Computed values

Formula & Space group & System & Functional & Remark & Result & expt. \\
\hline
CaF2-type NiSi$_{2}$ & - & (001) in-plane biaxial strain of +2%, no out-of-plane cell relaxation & WC & - & N(E) within ~0.2 eV of E$_{F}$ 0.306 states/eV per atom; mean Fermi velocity ⟨v$_{F}$⟩ 6.808 10⁵ m/s & - \\
Hf1 Ni1 & No. 129 & - & HSE06 & - & N(E) within ~0.2 eV of E$_{F}$ 0.861 states/eV per atom; mean Fermi velocity ⟨v$_{F}$⟩ 2.290 10⁵ m/s & - \\
Al1 As4 N1 Sb4 & No. 82 & uniaxially strained by +1% along [110], zero transverse strain & rSCAN & - & N(E) within ~0.2 eV of E$_{F}$ 0.075 states/eV per atom & - \\
CSi3 & P-6m2 & +0.75% biaxial strain in the (0001) plane & r2SCAN & - & N(E) within ~0.2 eV of E$_{F}$ 0.121 states/eV per atom; E(ε) − E(0) 1.285 meV atom⁻¹; average in-plane stress (σ$_{xx}$ + σ$_{yy}$)/2 (tensile > 0) 1.951 GPa & - \\
CoPtSi4 & P4/mmm & at 12 GPa & HSE06 & - & N(E) within ~0.2 eV of E$_{F}$ 0.192 states/eV per atom & - \\
Al6 Cu1 Ru1 & No. 225 & - & HSE06 & doubtful & N(E) within ~0.2 eV of E$_{F}$ 0.389 states/eV per atom & - \\
Ge1 Ru5 & No. 10 & - & PBEsol & doubtful: it relaxed to a cell whose proportions differ from the given one's by over 8% & N(E) within ~0.2 eV of E$_{F}$ 1.069 states/eV per atom; VRH shear modulus G 91.68 GPa; VRH Young's modulus 248.2 GPa; Voigt-Reuss-Hill Poisson ratio ν$_{VRH}$ 0.353; polycrystalline longitudinal sound velocity 5.862 km/s; shear sound speed (polycrystalline) 2.791 km/s & - \\
Si2 Ti2 V1 & No. 127 & uniaxially strained by -0.5% along [110] & MS2 & - & N(E) within ~0.2 eV of E$_{F}$ 0.507 states/eV per atom & - \\
Ge2 Hf2 Nb1 Ta1 & No. 71 & [001], [010] shear strain component = +3% & PBEsol & - & N(E) within ~0.2 eV of E$_{F}$ 0.459 states/eV per atom; E(ε) − E(0) 4.021 meV atom⁻¹; shear component of the stress tensor 2.393 GPa & - \\
BaPd2Al & P63/mmc & - & SCAN & - & N(E) within ~0.2 eV of E$_{F}$ 0.427 states/eV per atom & - \\
bcc Li & - & - & r2SCAN & - & N(E) within ~0.2 eV of E$_{F}$ 0.438 states/eV per atom; mean Fermi velocity ⟨v$_{F}$⟩ 9.313 10⁵ m/s; directionally averaged bare plasma frequency 6.968 eV; ρ × λ (directional average) 9.651 10⁻¹⁶ Ω m² & plasma energy = 6.4 eV (by fitting optical data) \\
B1 Li1 Ti1 & No. 63 & - & r2SCAN+SOC & - & N(E) within ~0.2 eV of E$_{F}$ 0.569 states/eV per atom & - \\
C1 Ti2 & No. 63 & at the lattice parameters of Ti$_{2}$O & HSE06 & - & N(E) within ~0.2 eV of E$_{F}$ 0.385 states/eV per atom & - \\
BaMnGe & P4/nmm & - & PBEsol+SOC & - & N(E) within ~0.2 eV of E$_{F}$ 0.948 states/eV per atom; max. atomic spin moment m$_{s}$ 3.478 μB; magnitude of the largest atomic orbital magnetic moment 0.019 μB & ordered moment = 3.7 μB (for Mn, by neutron diffraction) \\
La2 Pt1 Si2 Zn1 & No. 187 & - & OFR2 & - & N(E) within ~0.2 eV of E$_{F}$ 0.766 states/eV per atom & - \\
Al2 Si2 Y1 & No. 12 & - & vdW-DF3-opt2 & - & N(E) within ~0.2 eV of E$_{F}$ 0.579 states/eV per atom & - \\
InTe & Fm-3m & -1.2% biaxial strain in the (111) plane & LDA & - & N(E) within ~0.2 eV of E$_{F}$ 0.425 states/eV per atom; mean Fermi velocity ⟨v$_{F}$⟩ 10.84 10⁵ m/s; E(ε) − E(0) 1.995 meV atom⁻¹; average in-plane stress (σ$_{xx}$ + σ$_{yy}$)/2 (tensile > 0) -0.848 GPa & - \\
PdZnAgCu & P4mm & - & PBEsol & - & N(E) within ~0.2 eV of E$_{F}$ 0.332 states/eV per atom; mean Fermi velocity ⟨v$_{F}$⟩ 7.814 10⁵ m/s; VRH shear modulus G 32.76 GPa; VRH Young's modulus 91.35 GPa; stiffness matrix element C11 152.6 GPa; stiffness matrix element C12 134.4 GPa & - \\
Ag1 Au1 In1 Pd1 & No. 47 & at the lattice parameters of PdAuCuIn & LDA & - & N(E) within ~0.2 eV of E$_{F}$ 0.387 states/eV per atom; mean Fermi velocity ⟨v$_{F}$⟩ 7.533 10⁵ m/s & - \\
SrPtAuIn & R3m & - & LDA (VWN) & - & N(E) within ~0.2 eV of E$_{F}$ 0.441 states/eV per atom; mean Fermi velocity ⟨v$_{F}$⟩ 7.340 10⁵ m/s & - \\
Cr2 Mo1 N4 V1 & No. 156 & +1.6% (0001) biaxial strain & TM & - & N(E) within ~0.2 eV of E$_{F}$ 0.552 states/eV per atom; E(ε) − E(0) 9.157 meV atom⁻¹; average in-plane stress (σ$_{xx}$ + σ$_{yy}$)/2 (tensile > 0) 10.52 GPa & - \\
In2 S1 & No. 63 & -4.5% (001) biaxial strain & r2SCAN & - & N(E) within ~0.2 eV of E$_{F}$ 0.203 states/eV per atom; E(ε) − E(0) 47.91 meV atom⁻¹; average in-plane stress (σ$_{xx}$ + σ$_{yy}$)/2 (tensile > 0) -7.752 GPa & - \\
WC-type MoP & - & (0001) in-plane biaxial strain of +1.5%, no out-of-plane cell relaxation & OFR2 & - & N(E) within ~0.2 eV of E$_{F}$ 0.435 states/eV per atom; mean Fermi velocity ⟨v$_{F}$⟩ 5.649 10⁵ m/s; E(ε) − E(0) 8.942 meV atom⁻¹; average in-plane stress (σ$_{xx}$ + σ$_{yy}$)/2 (tensile > 0) 6.746 GPa & - \\
Nb1 O1 & No. 221 & external pressure of 5 GPa & HSE06 & - & N(E) within ~0.2 eV of E$_{F}$ 0.254 states/eV per atom & - \\